Simulation summary

Task: estimate the r2SCAN result for Rb2PdI6 (Fm-3m).
Answer: volume 40.4 Å³ per atom
As measured, Rb2PdI6 (Fm-3m) has a volume of 38.87 Å³/atom (diffraction).

Task: estimate the HSE06 result for SrZnSbF (P4/nmm).
Answer: calculated band gap 0.56 eV

Q: What does r2SCAN give for UNS (P4/nmm)?
A: The volume is 15.9 Å³ per atom.

Task: estimate the r²SCAN+U result for monoclinic FeGe2O8Sb (Pm).
Answer: density 6.08 g/cm³ and energy above competing phases 52 meV/atom

Task: estimate the HSE06 result for CdZnV4O8 (I-4).
Answer: formation energy -2.39 eV per atom

Q: What does r2SCAN give for orthorhombic B4Cr4HNi (Immm)?
A: The volume is 8.1 Å³ per atom.

Task: estimate the r2SCAN result for hexagonal AgAu2In3Lu3 (P-62m).
Answer: bulk modulus 93 GPa

Task: estimate the HSE06 result for orthorhombic Br5In4Na (Cmcm).
Answer: calculated least direct gap 1.43 eV

Task: estimate the r²SCAN+rVV10 result for tetragonal AuI4Tl5 (P4/m).
Answer: net magnetic moment 0.00 μB per atom

Q: What does PBE give for tetragonal CaH4Rb2 (I4/mmm)?
A: The calculated band gap is 3.30 eV.

Q: What does r²SCAN+U give for tetragonal manganese(I) fluoride (MnF) (I4/mmm)?
A: The formation energy is -1.85 eV per atom.

Q: What does PBE give for KIrSe2 (R-3m)?
A: The density is 6.89 g/cm³, the energy above competing phases is -19 meV/atom and the cohesive energy is 3.98 eV/atom.

Q: What does PBE give for rhombohedral Ru5Ta3Ti2 (R-3m)?
A: The shear modulus is 38.6 GPa and the Young's modulus is 110 GPa.

Task: estimate the r2SCAN result for tetragonal F8K2NaPu (I4/mmm) (remark: the magnetic order is undecided).
Answer: largest atomic moment 2.76 μB, magnetisation 0.19 T and lead of parallel spins over the best other order 0.0 meV per magnetic atom

Q: What does r²SCAN+U give for trigonal Fe2O6U (P-31m)?
A: The largest atomic moment is 3.98 μB, the magnetisation is 0.00 T and the lead of parallel spins over the best other order is -10 meV per magnetic atom.

Task: estimate the r2SCAN result for monoclinic AlRbSe2 (C2/c).
Answer: electronic permittivity by r2SCAN 3.78

Task: estimate the a study of an altermagnet's splitting in HSE06 (with r²SCAN's k-mesh correction) result for orthorhombic AgCl5Cs2Mn (Pmn2_1).
Answer: mean altermagnetic splitting in HSE06 0.053 eV

Task: estimate the r2SCAN result for rhombohedral CuLi3O8Rh4 (R-3m).
Answer: formation energy -1.20 eV per atom

Q: What does r²SCAN+rVV10 give for Sc7U2S10 (Pm) (metal: Li)?
A: The reduction limit against Li is 0.98 V and the capacity for Li of the first step of reduction is 24 mAh/g.

Task: estimate the HSE06 result for KMo2OF5 (I222).
Answer: calculated band gap 3.13 eV

Q: What does HSE06 give for rhombohedral O2RbSm (R-3m) (remark: 4f levels left out)?
A: The calculated least direct gap is 5.02 eV.

Task: estimate the r²SCAN+U result for ScWO4 (Pmc21).
Answer: calculated least direct gap 2.13 eV

Task: estimate the r²SCAN+U result for tetragonal Fe3O8Sr2Y (P4/mmm).
Answer: density 5.31 g/cm³ and energy above competing phases -6 meV/atom

Task: estimate the r2SCAN result for orthorhombic RhScSi (Pnma).
Answer: bulk modulus 159 GPa